Sn$_3$GeSi$_2$ (P$\bar{1}$, #2) by DFT-r2SCAN => density of states within about 0.4 eV of the Fermi level 0.061 states/eV per atom, highest zone-centre vibration of the computed cell 407.1 cm⁻¹, energy of mixing from Ge2Si and Sn2Si in the Imma structure 10.20 meV/atom
MgCdZnS3 (P3m1), -3.6% biaxial strain in the (0001) plane by DFT-HSE06 => calculated smallest direct gap 2.632 eV
ScAlTa2O8 (P2/m) by DFT-r2SCAN (remark: doubtful: two programs disagree under PBEsol) => mean lattice thermal conductivity at 300 K 11.69 W/(m K), mean lattice thermal conductivity at 300 K with a single isotope of each element 11.69 W/(m K)
wurtzite ZnSe by WC => volume 23 Å³ per atom [experimental value: volume = 22.39 Å³/atom (diffraction)]
Mg6RuIn2 (P-62m) by vdW-DF-cx => formation energy -0.1 eV per atom
Ti5In (P-62m), +0.5% biaxial strain in the (0001) plane by DFT-r2SCAN => density of states within about 0.2 eV of the Fermi level 0.821 states/eV per atom, energy relative to the unstrained cell 0.631 meV/atom, mean in-plane stress, positive in tension 1.150 GPa
Cd$_4$SSe$_3$ (R3m, #160), -2% (0001) biaxial strain by PET-OMat-S (machine-learned potential) => lowest optical phonon at the zone centre (negative if imaginary) 27.84 cm⁻¹
GaMnGe (P4/nmm, #129), -2.4% (100) biaxial strain by HISS (remark: doubtful) => volume 17 Å³ per atom
Cd$_2$CaCs$_2$S$_4$ (C2/m, #12) by DFT-r2SCAN => formation energy -1.4 eV per atom
RuMn$_2$Ti$_2$ (R$\bar{3}$m, #166) by SCAN+rVV10 (remark: doubtful) => net magnetic moment 0.8 μB per atom
Zr2GaN (P63/mmc) by r2SCAN+D3(BJ)-ATM => density of states within about 0.2 eV of the Fermi level 0.311 states/eV per atom
SrRbCO$_3$F (P$\bar{6}$m2, #187) by DFT-PBEsol => volume 16 Å³ per atom [experimental value: volume = 16.65 Å³/atom (293 K, diffraction)]
ZnLiRbTe$_2$ (P3m1, #156) by DFT-r2SCAN => calculated smallest direct gap 1.209 eV
PdPtS$_4$ (P2$_1$/c, #14) by PBEsol+DMFT => largest lasting moment of a d shell in the paramagnet 0.018 μB, largest instantaneous moment of a d shell 0.823 μB
NiMoTi$_2$ (P4/mmm, #123) by EAM (force field) => shear modulus (Hill average) 59.97 GPa, Young's modulus (Hill average) 157.4 GPa, elastic constant C11 199.7 GPa, elastic constant C12 112.6 GPa, elastic constant C13 117.7 GPa, elastic constant C33 165.0 GPa
Sc$_3$LaN$_4$ (P4/mmm, #123) by DFT-HSE06 (remark: doubtful: it includes the strain energy of another functional's geometry) => formation energy -1.7 eV per atom
ScMgNO (P4/mmm, #123) by PET-OMAD-S (machine-learned potential) (remark: without LO-TO splitting) => highest zone-center phonon frequency 547 cm⁻¹
SnInSb (P3m1, #156), +1.5% axial strain along [0001] at fixed cross-section by DFT-r2SCAN (remark: without LO-TO splitting) => highest zone-center phonon frequency 125 cm⁻¹
Zn$_3$HgMg$_2$Se$_6$ (P3m1, #156) by DFT-PBEsol => formation energy -0.7 eV per atom
Ru$_3$Zr$_5$ (P4/mmm, #123), same cell size and shape as Ti$_5$Ru$_3$ by DFT-PBEsol => density of states within about 0.2 eV of the Fermi level 0.546 states/eV per atom
Cd3Zn3Te5Se (Cm) by DFT (LDA) => calculated band gap 0.4 eV
YScB4 (P6/mmm) by HSE12 => volume 11 Å³ per atom
W3NbSi8 (P4/mmm) by PBEsol+DMFT => largest lasting moment of a d shell in the paramagnet 0.083 μB, largest instantaneous moment of a d shell 1.708 μB, mass enhancement of the quasiparticles 1.027
PbGe$_2$Si$_3$N$_8$ (R$\bar{3}$m, #166) by vdW-DF3-opt1 => volume 10 Å³ per atom
MgCd5S4Te2 (P1) by DFT-PBEsol => elastic Debye temperature 200.9 K
Zn$_4$MgSe$_3$Te$_2$ (R3m, #160) by DFT-HSE06 => mean electron effective mass 0.15 electron masses
CaSr$_2$BaSe$_4$ (P2/m, #10) by DFT-PBEsol => static dielectric constant 13
AgAuCu$_3$ (C2/c, #15) by DFT-PBEsol => density of states within about 0.4 eV of the Fermi level 0.283 states/eV per atom, shear modulus (Hill average) 37.99 GPa, Young's modulus (Hill average) 105.4 GPa, highest zone-centre vibration of the computed cell 233.8 cm⁻¹, Poisson's ratio (Hill average) 0.387, longitudinal speed of sound in a polycrystal 4.142 km/s
Ti$_4$Si$_3$Ge (Cm, #8) by DFT (LDA) => formation energy -0.8 eV per atom
NaYF4 (P4/mmm) by GW (G0W0 from r2SCAN) => calculated smallest direct gap 11.03 eV
α-Ti$_3$C$_2$Si by r2SCAN+SOC => density of states within about 0.4 eV of the Fermi level 0.300 states/eV per atom
Zn2Al2Se5 (P-3m1) by SevenNet-l3i5+D3(BJ) (machine-learned potential) => lowest optical phonon at the zone centre (negative if imaginary) -73.77 cm⁻¹